DFT results

Q: What does DFT-r2SCAN give for SnZnCu2Se4 (I-42m, #121) (remark: without LO-TO splitting)?
A: The highest Γ-point phonon frequency is 228 1/cm.
As measured, SnZnCu2Se4 (I-4) has a highest zone-centre phonon of 236 cm⁻¹ (powder, Raman).

Q: What does r2SCAN+rVV10 give for Ni12Yb2P7 (P-6, #174)?
A: The cohesive energy is 5.00 eV atom⁻¹.

Task: estimate the DFT-HSE06 result for D022 Al3V (I4/mmm, #139).
Answer: lattice constant a 3.734 angstrom and c 8.246 angstrom
In the lab, it shows a = 3.777, c = 8.324 Å (powder X-ray diffraction).

Q: What does optB88-vdW give for GdVO4 (I41/amd)?
A: The V/N is 13.9 Å³/atom.
In experiments on GdVO4 (I41/amd), the volume is 13.63 Å³/atom (diffraction).

Q: What does r2SCAN+U give for rock-salt VO (Fm-3m)?
A: The formation energy is -2.12 eV atom⁻¹.
Experiment gives VO (Fm-3m) a formation enthalpy of -431.8 kJ/mol (face-centred cubic, 298 K).

Q: What does DFT-r2SCAN give for zero-dimensional perovskite Cs4PbBr6 (R-3c)?
A: The highest phonon frequency as q → 0 including the nonanalytic term is 126 1/cm.

Q: What does SCAN give for Cr2AlC MAX phase (P63/mmc)?
A: The longitudinal acoustic velocity (vL) is 8.11 km/s, the shear-wave speed is 5.02 km/s and the θD is 738 K.
When it is measured, the longitudinal speed of sound is 7550 m/s, or 7.55 km/s (211 MAX phase), the transverse speed of sound is 4770 m/s (211 MAX phase) and the Debye temperature is 644 K (211 MAX phase, from elastic constants).

Task: estimate the r2SCAN0 result for InRbS2 (C2/c, #15) (r2SCAN+rVV10 optimized structure).
Answer: calculated band gap Eg 4.25 eV

Q: What does PBE0 give for hexagonal close-packed Zn?
A: The V/N is 15.2 Å³/atom.
Experiment gives it a volume of 15.21 Å³/atom (diffraction).

Q: What does BLYP give for Zn2EuP2 (P-3m1, #164)?
A: The net spin moment is 1.40 μB per atom.
Experimentally, Zn2EuP2 (P-3m1) has a saturation moment per atom of 1.4 μB (trigonal anti-La2O3 (CaAl2Si2) type, single crystal, in a saturating field, magnetisation versus field).

Task: estimate the B3LYP result for SrO2 (I4/mmm).
Answer: V/N 14.4 Å³/atom
Experiment gives SrO2 (I4/mmm) a volume of 13.76 Å³/atom (diffraction).

Task: estimate the DFT-PBE result for rock-salt NaCl (Fm-3m).
Answer: lattice constant a 5.696 angstrom
Measurements on NaCl (Fm-3m) find a = 5.63 Å (NaCl type, 298 K).

Task: estimate the vdW-DF-cx result for Bi12GeO20 (I23).
Answer: V/N 15.7 Å³/atom
Experiment gives it a volume of 15.82 Å³/atom (diffraction).

Task: estimate the DFT-PBEsol result for cubic spinel Cr2CdO4.
Answer: spin contribution to the Cr magnetic moment 2.33 μB

Task: estimate the B3LYP result for wurtzite ZnO (P63mc) (on the r2SCAN structure).
Answer: calculated lowest direct bandgap 2.88 eV
As measured, ZnO (P63mc) has a band gap of 3.2 eV (300 K).

Q: What does r2SCAN+D3 give for tetragonal CsAuI3 perovskite (I4/mmm)?
A: The V/N is 41.2 Å³/atom.
Measurements on it find a volume of 41.49 Å³/atom (297 K, diffraction).

Task: estimate the PET-OMATPES (a learned potential that was trained on r2SCAN), at its own relaxed structure and not DFT's result for K2SiO3 (P21/c).
Answer: V/N 16.7 Å³/atom
When it is measured, the volume is 16.80 Å³/atom (diffraction).

Q: What does OFR2 give for Mn2Ta (P63/mmc, #194)?
A: The lattice constant a is 4.774 angstrom and the c is 7.873 angstrom.
When it is measured, a = 4.864, c = 7.943 Å (C14).

Task: estimate the MS2 result for HgF2 (Fm-3m).
Answer: lattice constant a 5.550 angstrom
Experimentally, it has a = 5.54 Å (fluorite type).

Task: estimate the DFT-r2SCAN result for SnHf2C MAX phase.
Answer: elastic stiffness coefficient c33 264 GPa, elastic stiffness coefficient c44 104 GPa and elastic stiffness coefficient c66 96.3 GPa

Q: What does r2SCANh give for diamond cubic Si (Fd-3m)?
A: The static εr is 11.1.
In experiments on it, the static permittivity is 11.7 (cubic, 298 K).

Q: What does r2SCANh give for AlCaLiF6 (LiCAF)?
A: The bulk modulus B is 75 GPa.

Task: estimate the PBEsol, Reuss's bound at 300 K, on the crystal relaxed again in that result for rock-salt BaS.
Answer: bulk modulus B 44 GPa
Experiment gives it a bulk modulus of 55.6 GPa.

Task: estimate the r2SCAN+D4 result for MgB4 (Pnma, #62).
Answer: formation energy -0.18 eV atom⁻¹
Experiment gives it a formation enthalpy of -71.93 kJ/mol (calorimetry).